First-principles data

We ran DFT-HSE06 on Ta substituting for Sn in CdSnO3 (space group Pnma) (25% Ta) and found that its calculated widest gap near the Fermi level is 2.651 eV and its calculated gap between filled and empty levels is 0.000 eV. Experimentally, undoped CdSnO3 (Pnma) has a band gap of 3.0 eV (powder).

We ran DFT-HSE06 on the (111) surface of Mg2RuH6 (magnesium ruthenium hydride) (space group Fm-3m, No. 225) (thickness t = 15.2 Å) and found that its electron affinity is 1.67 eV.

We ran DFT (LDA) on In-site Ga in Cs2InCl5 (cesium indium chloride) (space group I4mm, No. 107) (1 of 4 replaced) and found that its calculated widest gap near the Fermi level is 3.178 eV and its calculated gap between filled and empty levels is 3.178 eV.

When the (11-20) surface of InAuCuBi intermetallic (space group P3m1, No. 156) (thickness t = 8.7 Å) is calculated with DFT (LDA), the density of states within about 0.2 eV of the Fermi level is 0.554 states/eV per atom.

We ran DFT-HSE06 on W-site Pt in tetragonal tungstia (space group P4/nmm, No. 129) (1 of 8 replaced) (remark: doubtful: it includes the strain energy of another functional's geometry) and found that its substitution energy is 10.29 eV.

We ran DFT-HSE06 on a neutral Te antisite on the Sc site in scandium monotelluride (ScTe) (space group P4/nmm, No. 129) (32 atoms/cell) and found that its density of states within about 0.4 eV of the Fermi level is 0.483 states/eV per atom.

We ran DFT (LDA) on Bi2Ga3SbSe6Te3 (space group P31m, No. 157) (remark: doubtful: it includes the strain energy of another functional's geometry) and found that its energy of formation is -0.28 eV per atom.

We ran DSH on Zn substituting for Ga in CdGa2O4 (space group P-42m) (1 in 8) and found that its calculated widest gap near the Fermi level is 2.424 eV, its calculated gap between filled and empty levels is 1.189 eV, its net spin moment of the cell is 1 μB and its largest spin moment on one atom is 0.250 μB. When undoped CdGa2O4 (Fd-3m) is measured, the band gap is 3.5 eV (powder, diffuse reflectance).

When Sn on a lattice site in hcp elemental magnesium (space group P6_3/mmc, No. 194) (1 of 36 replaced) is calculated with SevenNet-0 (machine-learned potential), the substitution energy is -0.37 eV.

When CoNiAs (space group Pnma) is calculated with DFT-r2SCAN, the density of states within about 0.4 eV of the Fermi level is 0.594 states/eV per atom.

We ran DFT (LDA) on a neutral Mg vacancy defect (next to 3 S and 1 Se) in ordered Mg0.4Cd0.6S0.2Se0.8 (space group Cm, No. 8) (vs. pure elements, 30 atoms/cell) (remark: doubtful: it includes the strain energy of another functional's geometry) and found that its defect formation energy is 5.50 eV.

When the (10-10) surface of Pd6Ge2S (space group P-62m, No. 189) (thickness t = 6.0 Å) is calculated with DFT-HSE06 (remark: doubtful: it includes the strain energy of another functional's geometry), the surface energy is 1.38 J/m².

We ran DFT-HSE06 on Ti2RuB2 (titanium ruthenium boride) (space group P4/mbm, No. 127) and found that its density of states within about 0.4 eV of the Fermi level is 0.141 states/eV per atom.

We ran PET-MAD-S 1.6 (machine-learned potential) on Pd2Au8Ag intermetallic (space group C2/m, No. 12) and found that its volume is 17.2 Å³ per atom.

We ran DFT-PBEsol on a neutral Cl vacancy (site 2 of 2) in Fr4AuCl3 (space group Cmmm) (32-atom cell) and found that its net spin moment of the cell is 1 μB and its largest spin moment on one atom is 0.018 μB.

When a neutral In vacancy in ZnBiInS4 (space group Imma) (28-atom cell) is calculated with DFT-HSE06, the calculated widest gap near the Fermi level is 1.437 eV and the calculated gap between filled and empty levels is 0.000 eV.

When the (100) surface of Zn2Ga2Al3 intermetallic (space group C2/m, No. 12) (thickness t = 5.7 Å) is calculated with DFT-r2SCAN, the surface energy is 0.74 J/m².

When Ti substituting for Sc (8-fold site) in Sc4PtZn2Ga (space group R-3m) (1 in 16) is calculated with DFT-HSE06, the substitution energy is 0.77 eV.

When the (010) surface of Pd2Bi intermetallic (space group Cmc2_1, No. 36) (thickness t = 18.2 Å) is calculated with DFT-HSE06, the work function is 4.38 eV.

When the (100) surface of LaAgCuGe2 (lanthanum silver copper germanide) (space group I-4m2, No. 119) (thickness t = 8.5 Å) is calculated with DFT (LDA) (remark: doubtful: it includes the strain energy of another functional's geometry), the surface energy is 1.43 J/m².

We ran DFT-r2SCAN on a neutral Pd vacancy defect (12-fold site) in CoPd5As (cobalt palladium arsenide) (space group P4/mmm, No. 123) (28 atoms/cell) and found that its net spin moment of the cell is 0.236 μB and its largest spin moment on one atom is 2.496 μB.

When a neutral Si antisite on the Ru site in Zr3MoRu2Si3 (zirconium molybdenum ruthenium silicide) (space group Cm, No. 8) (vs. pure elements, 27 atoms/cell) is calculated with DFT-r2SCAN, the defect formation energy is 1.68 eV.

We ran r2SCAN+D3(BJ) on Te-site Sb in ordered Ga0.5Al0.5Te0.5S0.5 (space group P3m1, No. 156) (1 of 9 replaced) (remark: doubtful: the moment doesn't fit the electron count, so bands are partly filled on this k-mesh) and found that its calculated widest gap near the Fermi level is 0.780 eV and its calculated gap between filled and empty levels is 0.000 eV.

When the (110) surface of Y2Sc3 intermetallic (space group I4/mmm, No. 139) (thickness t = 9.5 Å) is calculated with DFT-r2SCAN, the density of states within about 0.2 eV of the Fermi level is 2.274 states/eV per atom.

We ran r2SCAN+rVV10 on the (100) surface of NiCs2Po2 (space group Immm, No. 71) (thickness t = 7.9 Å) and found that its calculated band gap is 0.00 eV.

We ran DFT-PBEsol on In3P2As (space group Pmm2, No. 25) and found that its volume is 26.3 Å³ per atom.

We ran DFT-r2SCAN on the (10-10) surface of Ti3Co2Cu intermetallic (space group P-3m1, No. 164) (thickness t = 10.9 Å) (remark: doubtful) and found that its net moment is 0.15 μB per atom.

When a neutral O vacancy in Sc8C3O (space group R-3m) (48-atom cell, from the pure elements) is calculated with MACE-MPA-0 (machine-learned potential), the defect formation energy is 6.76 eV.

When Pb-site Ga (site 2 of 3) in ordered PbS0.25Se0.75 (space group Imm2, No. 44) (1 of 16 replaced) is calculated with DFT-PBEsol, the lattice constant a is 6.010 Å, the lattice constant b is 12.02 Å, the lattice constant c is 6.068 Å, the mean distance from the doped site to its 6 nearest neighbours is 2.902 Å and the change in volume per atom is -1.331 %.

We ran DFT-r2SCAN on the (11-20) surface of TiVMo2N4 (space group P3m1) (4.2 Å film) and found that its work function is 3.77 eV.

We ran DFT-r2SCAN on ZrPt2Si2 (zirconium platinum silicide) (space group Fmmm, No. 69) and found that its density is 11.09 g/cm³, its mean distance to the nearest neighbour is 2.474 Å and its mean distance from Pt to its 4 nearest neighbours is 2.432 Å.

We ran DFT-r2SCAN on the (100) surface of Rb2CaBr4 (rubidium calcium bromide) (space group C2/m, No. 12) (thickness t = 12.2 Å) and found that its ionization potential is 6.15 eV.